First-principles data

Q: What does TPSS give for half-Heusler ZrRuSb?
A: The V/N is 20.9 Å3/atom.

Task: estimate the DFT-r2SCAN result for C15 ZrZn₂.
Answer: V/N 16.5 Å3/atom
In the lab, it shows a volume of 16.86 Å³/atom (diffraction).

Task: estimate the EAM (force field) result for tungsten ((111)-plane biaxial strain: -1%).
Answer: V/N 15.3 Å3/atom
Experiment gives unstrained W (Im-3m) a volume of 15.85 Å³/atom (298 K, diffraction).

Task: estimate the DFT-PBE result for MgHgS2 (P-4m2) (-2% biaxial strain in the (001) plane).
Answer: V/N 24.6 Å3/atom

Q: What does DFT-PBEsol give for LiZnGe (P6₃mc, No. 186)?
A: The V/N is 15.8 Å3/atom.
When LiZnGe (P-6m2) is measured, the volume is 16.49 Å³/atom (diffraction).

Q: What does PET-OMat-S (machine-learned potential) give for WNbCSi (Pmm2, No. 25)?
A: The V/N is 13.8 Å3/atom.

Q: What does MEAM (force field) give for titanium nitride?
A: The V/N is 9.6 Å3/atom.
Experimentally, TiN (Fm-3m) has a volume of 9.49 Å³/atom (diffraction).

Q: What does DFT-PBEsol give for AlB2-type magnesium diboride?
A: The V/N is 9.5 Å3/atom.
Experiment gives it a volume of 9.68 Å³/atom (diffraction).